At the OFR2 level, the (110) surface of IrRh2Al3 (space group P4/mmm) (8.4 Å film) shows a computed E_gap of 0.00 eV. According to PBEsol+SOC, tetragonal NbGdO4(001) (5.5 Å slab) has a computed E_gap of 2.94 eV. When bulk NbGdO4 (monoclinic fergusonite, C2/c) is measured, the band gap is 4.93 eV (powder, UV-vis diffuse reflectance). According to HSE06, ZrSrBa5O8 (space group Immm) has a computed E_gap of 4.07 eV. According to HSE06, RbTe (space group P-62m) has a computed E_gap of 1.28 eV. According to HSE06, the (100) surface of CdHg2S3 (space group Cmc21) (6.2 Å film) has a computed E_gap of 2.68 eV. According to MS2, InAgSe2O8 (space group C2/m) has a computed E_gap of 1.16 eV. At the HSE06 level, a (11-20)-oriented slab of PdMg3 (film thickness ~12 Å) shows a computed E_gap of 0.00 eV. According to r²SCAN+rVV10, the (110) surface of cubic BaF2 (space group Fm-3m) (6.5 Å film) has a computed E_gap of 6.10 eV. Measurements on bulk BaF2 (Fm-3m) find a band gap of 10.5 eV. At the HSE06 level, α-UNa2O4(100) (11.4 Å slab) shows a computed E_gap of 3.59 eV. At the HSE06 level, Pt3LaSb(100) (space group I4mm) (6.2 Å slab) shows a computed E_gap of 0.00 eV. At the PBEsol level, Pd2ZrBaSb2(11-20) (space group P-3m1) (9.1 Å slab) shows a computed E_gap of 0.00 eV. At the r2SCAN level, Mg4Zn2CoNiF16 (space group P-1) shows a computed E_gap of 1.98 eV. According to HISS, NbVO4(001) (space group C2/m) (18.7 Å slab) has a computed E_gap of 3.56 eV. According to HSE06, PdMo2V3 (space group P4/mmm) has a computed E_gap of 0.00 eV. At the r2SCAN level, a (001)-oriented slab of AlW (around 12 Å thick, {100} surface in the parent cubic setting, substitutional Cu on the outermost Al sites) shows a computed E_gap of 0.00 eV. At the r²SCAN+rVV10 level, Zn3Zr2(110) (space group Fdd2) (7.7 Å slab) shows a computed E_gap of 0.00 eV.